First-principles data

L10 CoNi by DFT-r2SCAN => net magnetic moment μ 1.3 μB/atom; vs experiment: CoNi (alloy, Fm-3m): saturation moment per atom = 1.235 μB (magnetic induction)
Ge1 O1 Sc1 in P4/nmm, #129 by DFT-PBEsol => net magnetic moment μ 0.0 μB/atom